ScAlN2 in R-3m, at 7.5 GPa
functional: mBJ
calculated band gap: 1.69 eV

ordered YAgSe0.5S1.5 in Cm, monoclinic
functional: DFT (PBEsol)
hole mass (harmonic mean over directions): 0.410 m_e
shear modulus (Hill average): 21.83 GPa
Young's modulus (Hill average): 57.97 GPa
highest zone-centre vibration of the computed cell: 284.4 cm⁻¹
energy of mixing from YAgS2 and YAgSe2 in the C2/m structure: 4.415 meV/atom
Poisson's ratio (Hill average): 0.328

CdAl4P4Se in R3m, rhombohedral
functional: BEEF-vdW
mean electron effective mass: 0.37 m_e

copper silver germanide (Cu4Ag4Ge) in I4/mmm, tetragonal
functional: hybrid DFT (HSE06)
volume: 15.2 Å³/atom

ordered Ga0.75Al0.25P0.5Sb0.5 in Cmm2, orthorhombic
functional: WC
calculated band gap: 0.22 eV

ordered Sn0.5Ge0.5Se0.5Te0.5 in P21/m, monoclinic, under uniaxial strain of +2% in the [010] direction
functional: r2SCAN+rVV10
volume: 28.3 Å³/atom

Be3SnS2Te2 in P3m1, trigonal, at 6 GPa
functional: DFT (PBEsol)
calculated band gap: 0.00 eV

ScPd5As in P4/mmm
functional: mBEEF
density of states within about 0.2 eV of the Fermi level: 0.222 states/eV per atom

Na4H2O2BrCl in Pm, monoclinic
functional: DFT (r2SCAN)
mean distance from Br to its 2 nearest neighbours: 2.716 Å
mean distance from Cl to its 2 nearest neighbours: 2.740 Å

ordered Mg0.25Zn0.5Hg0.25Te in Pm, monoclinic
functional: DFT (PBEsol)
calculated band gap: 0.58 eV

Ba-Eu-La compound BaEu4La in P4/mmm, tetragonal
functional: DFT (PBEsol)
bulk modulus: 16 GPa

BaZnBO3F in P-6, hexagonal, +1% equibiaxial strain in (11-20)
functional: RS-DDH
calculated smallest direct gap: 7.540 eV

iridium nickel silicide (Ir4NiSi2) in R-3m, rhombohedral, +3% equibiaxial strain in (0001)
functional: DFT (PBEsol)
remark: without LO-TO splitting
highest zone-center phonon frequency: 390 cm-1

Pt-Au-Zn compound Pt2AuZn3 in P4/mmm, tetragonal, at 3 GPa
functional: r2SCAN+SOC
volume: 14.4 Å³/atom

Al2BAs3 in Imm2, orthorhombic, -0.5% equibiaxial strain in (100)
functional: DFT (r2SCAN)
volume: 19.5 Å³/atom

magnesium indium gallium oxide (MgInGaO4) in R3m, rhombohedral, -3% equibiaxial strain in (0001)
functional: PBEsol on HSE06 bands + spin-orbit coupling
electron mobility at 300 K (mean over directions): 243.8 cm²/(V s)
electron mobility at 300 K (in the strained plane, on average): 265.5 cm²/(V s)
electron mobility at 300 K (normal to the strained plane): 200.5 cm²/(V s)

Zr2GeSiO8 in C2/m
functional: SevenNet-0+D3(BJ) (machine-learned potential)
volume: 10.8 Å³/atom

gold niobium telluride (Au3NbTe4) in P-43m, cubic
functional: r2SCAN+SOC
volume: 30.6 Å³/atom

Ti-V-Mo-Ru compound TiVMoRu in F-43m, cubic
functional: SG4
elastic constant C44: 81.85 GPa
Drude plasma energy (mean over directions): 5.950 eV
resistivity times mean free path, ρλ (mean over directions): 7.500 10⁻¹⁶ Ω m²
Poisson's ratio (Hill average): 0.312
longitudinal speed of sound in a polycrystal: 6.519 km/s
transverse speed of sound in a polycrystal: 3.409 km/s

Rb2TeCl6 in I4/m, tetragonal
functional: hybrid DFT (HSE06)
calculated band gap: 3.30 eV
measured: Rb2TeCl6 (Fm-3m): optical gap 2.38 eV (300 K, diffuse reflectance)

barium hafnium oxide (Ba6HfO8) in Fm-3m, cubic, at 2 GPa
functional: DFT (PBEsol)
static dielectric constant: 23.9

lithium yttrium telluride (LiYTe2) in P-3m1, trigonal
functional: PET-OMat-S (machine-learned potential)
bulk modulus: 30 GPa

yttrium indium nitride (YInN2) in I-42d, tetragonal
functional: DFT-LDA
remark: doubtful: it includes the strain energy of another functional's geometry
formation energy: -1.12 eV/atom

ordered Ta0.5Nb0.5P in Pmm2, orthorhombic, -1.5% equibiaxial strain in (010)
functional: hybrid DFT (HSE06)
volume: 15.3 Å³/atom

AuAgCu2 in P4/mmm
functional: DFT-LDA
remark: doubtful: it relaxed to a cell whose proportions differ from the given one's by over 8%
formation energy: 0.02 eV/atom

Sb2S2Se in R-3m, at 3 GPa
functional: HSE06+D3
lattice constant a: 3.862 Å
lattice constant c: 27.21 Å
density: 5.479 g/cm³
mean distance to the nearest neighbour: 2.690 Å
shortest distance from S to its first shell of neighbours: 2.632 Å
longest distance from S to its first shell of neighbours: 2.632 Å

YLu2Cd3 in P-3m1
functional: DFT (r2SCAN)
density of states within about 0.4 eV of the Fermi level: 0.683 states/eV per atom
energy of mixing from YCd and LuCd in the Pm-3m structure: -0.337 meV/atom

scheelite-type BaWO4 in I41/a, tetragonal
functional: PBE0+SOC
lowest optical phonon at the zone centre (negative if imaginary): 64.48 cm⁻¹

AlGa3Se6 in Cm
functional: DFT (PBEsol)
remark: doubtful
mean electron effective mass: 0.20 m_e

NbV3Pd8 in C2/m
functional: hybrid DFT (HSE06)
density of states within about 0.4 eV of the Fermi level: 0.589 states/eV per atom

Si3GeSn2 in I-4m2, tetragonal, under biaxial strain of +3% in the (001) plane, other dimensions fixed
functional: DFT (r2SCAN)
mean distance to the nearest neighbour: 2.571 Å
shortest distance from Sn to its first shell of neighbours: 2.625 Å
longest distance from Sn to its first shell of neighbours: 2.627 Å

Sr2OI2 in Ibam, +1% biaxial strain in the (100) plane
functional: hybrid DFT (HSE06)
calculated smallest direct gap: 4.413 eV